Computed values

According to RS-DDH, SrIn2S4 (strontium thioindate) (I422, no. 97) has a theoretical band gap of 3.58 eV. According to M06-SX, zinc blende cadmium monoxide has a theoretical band gap of 1.07 eV. Experiment gives CdO (Fm-3m) an optical gap of 2.5 eV. At the DFT-HSE06 level, L12 Pd3Ti (Pm-3m, no. 221) (+1% biaxial strain in the (001) plane) shows a theoretical band gap of 0.00 eV. According to BLYP, Cs2AgBiBr6 (caesium silver bismuth bromide) (Fm-3m, no. 225) has a theoretical band gap of 1.45 eV. In experiments on it, the band gap is 1.95 eV (double perovskite, single crystal, indirect). According to DFT-r2SCAN, NiSn (P63/mmc) (+1.5% uniaxial strain along [0001]) has a theoretical band gap of 0.00 eV. According to DD-r²SCANH, Zn4MgSSe4 (I-4m2, no. 119) (-1% uniaxial strain along [001]) has a theoretical band gap of 3.22 eV. According to DFT-HSE06, Ba2TiTaO6 (P4/mmm) has a theoretical band gap of 0.00 eV. At the DFT-HSE06 level, Heusler GaMnCo2 (-1% biaxial strain in the (111) plane) shows a theoretical band gap of 0.00 eV. Experiment gives unstrained GaMnCo2 (Fm-3m) a band gap of 0 eV (a metal, no gap). According to r²SCAN+D4, Ag2O (disilver oxide) (Cmcm, no. 63) has a theoretical band gap of 0.29 eV. In the lab, Ag2O (Pn-3m) shows a band gap of 1.4 eV (direct, approximate). At the DFT-HSE06 level, Hf2NaN3 (P-3m1, no. 164) shows a theoretical band gap of 2.95 eV. At the DFT-HSE06 level, CsLiGa2S4 (I-4) shows a theoretical band gap of 3.18 eV. At the EV93 level, K2TeI6 (potassium hexaiodotellurate(IV)) (Fm-3m, no. 225) shows a theoretical band gap of 1.52 eV. As measured, K2TeI6 (P21/c) has an optical gap of 1.38 eV (optical). At the HSEsol+SOC level, AlLaPt (P4/nmm) shows a theoretical band gap of 0.00 eV. According to DD-r²SCANH, ZnBeS2 (P-4m2, no. 115) (+3% uniaxial strain along [001], other dimensions held) has a theoretical band gap of 4.56 eV. At the DFT-HSE06 level, Ta2TiGe2Si4 (C222, no. 21) shows a theoretical band gap of 0.00 eV. At the MGGAC level, AlGa2InN2P2 (Pm, no. 6) shows a theoretical band gap of 0.00 eV. According to DFT-PBEsol, Al4Pd2CaBa (Amm2, no. 38) has a theoretical band gap of 0.00 eV. At the DFT-HSE06 level, Ga4BAs5 (I-4, no. 82) shows a theoretical band gap of 1.86 eV. According to DFT-HSE06, In3GaN2As2 (Amm2) has a theoretical band gap of 0.00 eV. At the DFT-PBEsol level, CoIrRuNb (Pmmm, no. 47) (at 4.5 GPa) shows a theoretical band gap of 0.00 eV. At the TM level, TiBaAs2 (P6_3/mmc, no. 194) shows a theoretical band gap of 0.00 eV. At the DFT-r2SCAN level, Al2InB2As5 (Imm2, no. 44) shows a theoretical band gap of 0.51 eV. According to DFT-HSE06, CaC2-type barium dioxide (-3% biaxial strain in the (110) plane) has a theoretical band gap of 3.72 eV. According to DFT-HSE06, Cr2TaN (Cmmm, no. 65) has a theoretical band gap of 0.00 eV. According to HISS, HgAg2GeSe2Te2 (Fmm2, no. 42) (on the lattice of Ag2HgSnSe2Te2) has a theoretical band gap of 0.49 eV. According to mTASK, AlBN2 (Cm, no. 8) (at 4.5 GPa) has a theoretical band gap of 4.68 eV. At the B3PW91 level, MgSiAs2 (Cm) shows a theoretical band gap of 1.13 eV. In experiments on MgSiAs2 (I-42d), the band gap is 1.83 eV. According to revPBE0, Ca2OTe (P4/nmm, no. 129) has a theoretical band gap of 3.53 eV. According to HISS+SOC, ordered AlAs0.6Sb0.4 (Imm2, no. 44) (on the lattice of Ga5As3Sb2) has a theoretical band gap of 1.54 eV. At the TASK level, AgBaSi2P3 (P2_1/m, no. 11) shows a theoretical band gap of 1.71 eV. According to DFT-HSE06, Mg5HgS3Se3 (P3m1, no. 156) has a theoretical band gap of 2.24 eV. According to HISS, VSb4 (C2/c, no. 15) (remark: doubtful: it relaxed to a cell whose proportions differ from the given one's by over 8%) has a theoretical band gap of 0.45 eV.